{"compound": "tantalum tungsten boride Ta3W2B5", "space_group": "Cmcm", "method": "a learned potential, harmonic, on a structure that the potential relaxed and DFT didn't", "lowest optical phonon at Γ (negative if imaginary) by a learned potential [cm⁻¹]": 79, "highest phonon at Γ without the LO shift by a learned potential [cm⁻¹]": 703, "lowest phonon among the waves that double the cell (negative if imaginary) by a learned potential [cm⁻¹]": 40, "top of the phonon spectrum by a learned potential [cm⁻¹]": 703, "ratio of the lowest phonon gap's upper edge to its lower (1 if there is no gap) by a learned potential": 2.02, "zero-point energy by a learned potential [meV per atom]": 68.7}
{"compound": "zirconium tritelluride", "space_group": "P21/m", "method": "r²SCAN+rVV10", "spin polarisation of the current, negative for the minority spin [%]": 0.00, "root-mean-square Fermi velocity [10⁵ m/s]": 6.33, "lowest plasma frequency of any direction [eV]": 0.73, "resistivity times mean free path [10⁻¹⁶ Ω m²]": 32.8, "resistivity times mean free path, along the best axis [10⁻¹⁶ Ω m²]": 15.2, "resistivity times mean free path, along the worst axis [10⁻¹⁶ Ω m²]": 337.9}
{"compound": "lithium silver hydride LiAgH2", "space_group": "Cmme", "system": "ISPIN = 1", "method": "r²SCAN", "calculated band gap [eV]": 0.00}
{"compound": "Ca4SbBr5", "space_group": "Cmmm", "system": "carriers: holes", "method": "a thermal average over PBEsol's bands (fitted to HSE06's, with spin-orbit coupling)", "holes' conductivity mass on HSE06's bands [mₑ]": 0.643}
{"compound": "RbBa4Zr4N8F", "space_group": "I4/mmm", "method": "r²SCAN", "bulk modulus [GPa]": 88}
{"compound": "La-Ir-Cd-Bi compound LaIr2CdBi2", "space_group": "P-4m2", "method": "r²SCAN+rVV10", "bulk modulus [GPa]": 102}
{"compound": "C11b niobium disilicide", "method": "r²SCAN", "volume [Å³ per atom]": 14.6, "lab value": "NbSi2 (P6222): volume 14.60 Å³/atom (diffraction)"}
{"compound": "Zn5BeSe4Br4", "space_group": "Cmm2", "method": "a calculation of effective masses (r²SCAN on HSE06's structure, without spin-orbit coupling)", "distance from the electrons' edge to the other spin's [eV]": 0.00, "electrons' distance to the next band at their edge [eV]": 1.23, "holes' least distance to the next band, among the states near their edge [eV]": 0.04, "hole mass in the lightest direction [mₑ]": 0.34, "distance from the holes' edge to the other spin's [eV]": 0.00, "holes' distance to the next band at their edge [eV]": 0.13}
{"compound": "GeSbTe3", "space_group": "R3m", "method": "r²SCAN+D4", "net magnetic moment [μB per atom]": 0.00}
{"compound": "caesium tin chloride", "space_group": "R3c", "method": "r²SCAN+rVV10", "shear modulus [GPa]": 4, "Young's modulus [GPa]": 10}
{"compound": "Zn10Si9As12P4Te4", "space_group": "I-4", "method": "r²SCANh", "calculated band gap [eV]": 1.58}
{"compound": "strontium rhodium boride SrRh4B4", "space_group": "Cmmm", "method": "GGA-PBEsol", "density [g/cm³]": 7.43, "energy above competing phases [meV/atom]": 165, "states at Fermi level [per eV per atom]": 0.30}
{"compound": "BaHf(BO3)2", "space_group": "R-3", "method": "r²SCAN", "density [g/cm³]": 5.53, "energy above competing phases [meV/atom]": -34, "cohesive energy [eV/atom]": 6.99}
{"compound": "magnesium chromium sulfide Mg7CrS8", "space_group": "I4/mmm", "system": "temperature: 300", "method": "Boltzmann equation in PET-OMat, on a structure that the potential relaxed and DFT didn't", "remark": "without scattering by spins", "lattice thermal conductivity along b at 300 K by the Boltzmann equation in a learned potential [W/(m K)]": 6.51, "lattice thermal conductivity along c at 300 K by the Boltzmann equation in a learned potential [W/(m K)]": 6.59}
{"compound": "Y3Se2S", "space_group": "Immm", "system": "(001) slab", "method": "r²SCAN", "work function [eV]": 2.52}
{"compound": "thallium protactinium oxide TlPaO3", "space_group": "Pm-3m", "method": "HSE", "static dielectric constant": 39.5}